Calculated properties

ordered W0.5Mo0.5Se2 (#59), +1% biaxial strain in the (010) plane by GGA-PBE -> theoretical smallest direct gap 1.134 eV; vs measured: unstrained W0.5Mo0.5Se2 (alloy, P63/mmc): smallest direct gap = 1.56 eV (optical absorption at room temperature)
ordered In0.25Al0.75N (#6) by GGA-PBE -> theoretical band gap 2.26 eV
AgBrILi (#160) by MACE-MPA-0 (machine-learned potential) -> elastic constant C11 27.46 GPa, elastic constant C12 14.80 GPa, elastic constant C13 11.89 GPa, elastic constant C33 34.71 GPa, elastic constant C44 -7.06 GPa
ordered In0.5Ga0.5Se (#130) by rev-vdW-DF2 -> density 5.488 g/cm³, mean distance to the nearest neighbour 2.604 Å, lattice constant a 8.184 Å, lattice constant c 6.189 Å, shortest distance from Ga to another atom 2.445 Å
V3Al (Pm-3n) by PET-OMAD-S (machine-learned potential) (remark: doubtful: the cell is unstable against strain in DFT) -> bulk modulus 149 GPa
GaIn2N5Sc2 (#8), +4.5% shear strain between [100] and [010] by r2SCAN meta-GGA (remark: doubtful) -> hole mass (harmonic mean over directions) 0.525 m_e
AgAl2NiSn2 (#187), on the lattice of SbAgSn2Al2 by GGA-PBEsol (remark: doubtful) -> density of states within about 0.2 eV of the Fermi level 0.557 states/eV per atom
Ge4SSeTe2, sheet, +0.8% biaxial strain in its plane by rev-vdW-DF2 -> mean distance to the nearest neighbour 2.610 Å, height between the outermost atoms 8.582 Å, shortest distance from Te to its first shell of neighbours 2.764 Å, longest distance from Te to its first shell of neighbours 2.824 Å
PtTiZn2 (#225) by MACE-MPA-0 (machine-learned potential) -> volume 14.7 Å³/atom
ordered Mg0.5Zn0.5O (#156), +3% uniaxial strain along [0001], other dimensions held by vdW-DF-C09 -> energy relative to the unstrained cell 5.042 meV/atom, uniaxial stress, positive in tension 4.532 GPa
Al2InN4Sc (#156), at 6 GPa by GGA-PBE -> lowest optical phonon at the zone centre (negative if imaginary) 80.15 cm⁻¹, mean electronic relative permittivity 5.778
BaO6PbSn2 (#123) by HSE06 hybrid DFT -> theoretical band gap 2.86 eV
O6PbSrTi2 (#225) by r2SCAN meta-GGA -> formation energy -3.03 eV/atom
4H-CSi, +2.4% biaxial strain in the (0001) plane, other dimensions held by PET-OMAD-S+D3(BJ) (machine-learned potential) (remark: without LO-TO splitting) -> highest zone-center phonon frequency 885 cm-1; vs measured: unstrained CSi (3-layer polytype, F-43m): highest zone-centre phonon = 795 cm⁻¹ (Raman)
NbO4Ti (#119), +1.6% uniaxial strain along [110], other dimensions held by GGA-PBEsol -> net magnetic moment 0.09 μB/atom
PbZnTe2 (P-6m2), at 1 GPa by PBE+D3(BJ)+U (remark: doubtful: the gap is so narrow that the bands may be crossed or inverted) -> theoretical band gap 0.10 eV
O5VW (#107) by GGA-PBE -> volume 16.9 Å³/atom
AuCdSb (#129), at 4 GPa by WC -> density of states at the Fermi level 0.241 states/eV per atom
AlCdFS2 (#123) by GGA-PBEsol -> density 4.597 g/cm³, mean distance to the nearest neighbour 2.261 Å, lattice constant a 4.713 Å, lattice constant c 3.618 Å, mean distance from the Cd site to its 22 nearest neighbours 3.394 Å
IrCo2PdSi4 (Pm) by MACE-MPA-0 (machine-learned potential) -> volume 13.2 Å³/atom
Ba2O6PbTi (#38), -3% uniaxial strain along [100] by GGA-PBEsol -> longest distance from Ti to its first shell of neighbours 1.883 Å, mean transverse strain 1.265 %
CsAgO (I4/mmm), started as I4/mmm by B3LYP -> theoretical band gap 3.18 eV
C2TaW (#123) by PET-OMat-S (machine-learned potential) -> bulk modulus 340 GPa
Cd3B2Ge3C2 (P-6m2), at 3 GPa by PBEsol+D3(BJ) -> density of states within about 0.2 eV of the Fermi level 0.329 states/eV per atom